RhBi2 (Pa-3) / DFT (r2SCAN) / average volume per atom 25 Å³/atom; vs expt.: RhBi2 (P21/c): volume = 24.14 Å³/atom (diffraction)